DFT results

1. Na2LiAu3C6 (space group R32): vdW-DF2 hole mass (harmonic mean over directions) 0.998 m_e, highest zone-centre vibration of the computed cell 1973 cm⁻¹
2. In3GaP3Sb (space group R3m), -3% uniaxial strain along [1-100]: PBEsol energy relative to the unstrained cell 6.361 meV/atom, uniaxial stress, positive in tension -2.564 GPa
3. ScAuS2 (space group P3m1): HSE06 energy of formation -1.21 eV per atom
4. Mg3TeS2 (space group Cmc2_1): PBEsol mean electronic relative permittivity 4.796, mean lattice thermal conductivity at 300 K 6.036 W/(m K), mean lattice thermal conductivity at 300 K with a single isotope of each element 6.215 W/(m K), long-wavelength refractive index (mean over directions) 2.190
5. Hf2SnVSe8 (space group P3m1): r2SCAN+rVV10 net moment 0.09 μB per atom
6. ScSbO4 (space group P2_1/c): PBEsol static permittivity 16.3
7. 2H-WSe2 (space group P6_3/mmc), -1% uniaxial strain along [0001]: rev-vdW-DF2 energy relative to the unstrained cell 0.406 meV/atom, uniaxial stress, positive in tension -0.539 GPa
8. 1T-HfS2 (space group P-3m1), +1% uniaxial strain along [1-100]: HSE06+D3(BJ) computed smallest direct gap 2.780 eV
9. β-BaHfP2O8, +1.5% biaxial strain in the (0001) plane: PBEsol lowest optical phonon at the zone centre (negative if imaginary) 18.06 cm⁻¹, mean electronic relative permittivity 3.075, long-wavelength refractive index (mean over directions) 1.753, birefringence (extraordinary less ordinary index) -0.019
10. ZrTa2Rh9 (space group P-3m1), +2% uniaxial strain along [11-20]: PET-OMat-S (machine-learned potential) lowest optical phonon at the zone centre (negative if imaginary) 87.78 cm⁻¹
11. BaSr3Si8 (space group R32): r2SCAN transverse speed of sound in a polycrystal 3.193 km/s, elastic Debye temperature 366.5 K
12. Mg3Zn3SeTe5 (space group P3m1): PBEsol (remark: without LO-TO splitting) top optical phonon 314 cm⁻¹
13. K2BaS2 (space group I4/mmm): HSE06 volume 30.1 Å³ per atom
14. Sr2ZnCd3Ga2Si2 (space group C2): SG4 volume 21.4 Å³ per atom
15. RaAuSeF (space group P4/nmm), -1% biaxial strain in the (110) plane: PBEsol volume 22.4 Å³ per atom
16. Pt3Cu (space group I4/mmm): r2SCAN resistivity times mean free path, ρλ (in the basal plane) 6.963 10⁻¹⁶ Ω m², resistivity times mean free path, ρλ (along c) 9.753 10⁻¹⁶ Ω m²
17. SnHfO3 (space group R-3c): MACE-MPA-0 (machine-learned potential) energy of formation -2.64 eV per atom
18. MgScPt (space group P2_1/m): PBEsol density of states within about 0.4 eV of the Fermi level 0.593 states/eV per atom
19. NS (space group P2_1/c), at 6 GPa: HSE06+D3 volume 13.8 Å³ per atom
20. IrGe (space group R-3m): r2SCAN volume 16.8 Å³ per atom [experimental value: IrGe (Pnma): volume 15.37 Å³/atom (diffraction)]
21. In4NP2Sb (space group P3m1): HSE06 density of states within about 0.2 eV of the Fermi level 0.093 states/eV per atom, shear modulus (Hill average) 27.70 GPa, Young's modulus (Hill average) 72.94 GPa, elastic constant C11 99.60 GPa, elastic constant C12 48.51 GPa, elastic constant C13 42.22 GPa
22. Mg4Nb2O9 (space group P6_3/m): PBEsol volume 11.1 Å³ per atom [experimental value: Mg4Nb2O9 (P-3c1): volume 10.79 Å³/atom (diffraction)]
23. ZrHf3C4 (space group Cmmm), on the lattice of ZrTa3C4: HSE06 computed band gap 0.00 eV
24. SrInAs (space group P3m1): PBEsol volume 29.2 Å³ per atom
25. Ba2HfS4 (space group I4/mmm): LDA energy of formation -2.09 eV per atom
26. tetragonal SrCuO2, +2.25% uniaxial strain along [100], other dimensions held: HSE06 computed band gap 0.00 eV [experimental value: unstrained SrCuO2 (Cmcm): band gap 1.42 eV (single crystal, 300 K, polarized absorption)]
27. PdIn2 (space group I4/mcm): r2SCAN+SOC volume 20.5 Å³ per atom
28. Cs2InGaSe4 (space group C2): LDA (remark: doubtful) hole mass (harmonic mean over directions) 0.999 m_e
29. Cs2Ag2SeTe (space group P4mm): LDA volume 29.8 Å³ per atom
30. Al3P2As (space group P3m1), +1.5% biaxial strain in the (0001) plane: r2SCAN computed smallest direct gap 2.754 eV
31. beta-Al2TiO5 (space group Cmcm), +1.5% biaxial strain in the (100) plane: PBEsol computed smallest direct gap 3.321 eV
32. Mg2NbPd3 (space group P4/mmm), +2% biaxial strain in the (100) plane: HSE06 (remark: doubtful) energy relative to the unstrained cell 7.202 meV/atom